Computed values

Calculations on Sr₂ScO₄ (space group I4/mmm) with DFT (LDA) (remark: doubtful: the average over energy may be far from the value at the Fermi level itself, and can even change the other way) yield a near-Fermi-level density of states (DOS, window half-width ≈ 0.2 eV) of 1.211 states/eV per atom.

With DFT (PBEsol), we obtain for RbLaF₄ (space group P4/mmm) a single-crystal elastic constant C33 of 82.35 GPa, a single-crystal elastic constant C44 of 20.23 GPa, a Poisson's ratio (Hill) of 0.294, a v_L (polycrystal) of 4.482 km/s, an isotropic aggregate V_S of 2.421 km/s and an elastic Debye temperature θ_D of 307.3 K.

Calculations on Cs₂AgIrCl₆ (space group P3̄m1) with hybrid DFT (HSE06) yield a formation energy from the elements of -1.31 eV/atom.

With DFT (PBEsol), we obtain for double perovskite Ca₃WO₆ an average volume per atom of 12.7 Å^3/atom. In experiments on it, the volume is 12.91 Å³/atom (diffraction).

Calculations on Si₃Ge₂Sn (space group Imm2) with DFT (PBEsol) yield a calculated minimum direct band gap of 0.231 eV.

With MACE-MPA-0 (machine-learned potential), we obtain for TaWCN (space group Pmn2₁) (remark: doubtful: it relaxed to a cell whose proportions differ from the given one's by over 8%) a modulus of rigidity (Hill average) of 106.8 GPa, a modulus of elasticity (Hill average) of 278.6 GPa, a Poisson's ratio (Hill) of 0.305, a v_L (polycrystal) of 4.961 km/s, an isotropic aggregate V_S of 2.629 km/s and an elastic Debye temperature θ_D of 399.5 K.

Calculations on SrEuIr₄Ge₄ (space group Cmmm) with r2SCAN+SOC yield a near-Fermi-level density of states (DOS, window half-width ≈ 0.2 eV) of 0.563 states/eV per atom, a largest atomic spin magnetic moment of 6.411 μ_B and a largest absolute orbital contribution to an atom's magnetic moment of 0.276 μ_B.

With DFT (LDA), we obtain for MgGePN (space group I2₁2₁2₁) an average volume per atom of 15.7 Å^3/atom.

With hybrid DFT (HSE06), we obtain for La₄N₂Te₃ (space group C2/c) (on the lattice of La4N2Se3) a calculated minimum direct band gap of 1.681 eV.

Calculations on Sr₂AsCl (space group R3̄m) with DFT (LDA) yield a m_e* of 0.39 mₑ.

With PET-OMat-S (machine-learned potential), we obtain for Nb₂WB₆ (space group R3̄m) a lowest optical phonon frequency at Γ (imaginary shown as negative) of 115.6 cm^-1.

Calculations on Nb₅Ga (space group P2/m) with MACE-MPA-0 (machine-learned potential) yield a lowest optical phonon frequency at Γ (imaginary shown as negative) of 89.99 cm^-1.

With WC, we obtain for Sc2CuGa3 (space group P3m1) (on the lattice of Sc2AuGa3) a near-Fermi-level density of states (DOS, window half-width ≈ 0.2 eV) of 0.244 states/eV per atom.

With mBEEF, we obtain for LiPbAs (space group P4/nmm) a calculated minimum direct band gap of 0.453 eV.

Calculations on CuAuV2O6 (space group R3) with hybrid DFT (HSE06) yield a frequency of the highest optical mode at Γ in the computed cell of 832.1 cm^-1.

Calculations on InGa₅P₃As₃ (space group P3m1) with TPSSh yield a calculated band-gap energy of 0.96 eV.